DFT results

NaCl-type lithium hydride
functional: PBE0
Debye temperature θ_D: 1198 K
measured: Debye temperature = 1190 K (calorimetric, 7LiH, low-temperature value)

lutetium (P6_3/mmc)
functional: r2SCAN0
Debye temperature θ_D: 222 K
measured: Debye temperature = 185 K (hcp)

chalcopyrite copper iron sulfide
functional: B3LYP
Debye temperature θ_D: 329 K
measured: Debye temperature = 319 K (tetragonal chalcopyrite, ceramic, 300 K, from elastic constants, derived from ultrasonic sound velocities)

rutile MnF2 (P42/mnm)
functional: hybrid DFT (HSE06)
Debye temperature θ_D: 397 K
measured: Debye temperature = 367 K (rutile type, derived from elastic constants)

C15 V2Hf
functional: HSE06+D3
Debye temperature θ_D: 351 K
measured: Debye temperature = 187 K (Laves phase, calorimetric)

lutetium nickel borocarbide (I4/mmm)
functional: HSEsol
Debye temperature θ_D: 462 K
measured: Debye temperature = 360 K (calorimetric, specific heat)

C15 ZrZn2 (Fd-3m)
functional: HSE06+D3
Debye temperature θ_D: 435 K
measured: Debye temperature = 327 K (cubic Laves phase, MgCu2 type, polycrystal, calorimetric, at 0 K, zero field)

cubic aluminum antimonide
functional: B3LYP
Debye temperature θ_D: 303 K
measured: Debye temperature = 295 K (sphalerite, 300 K)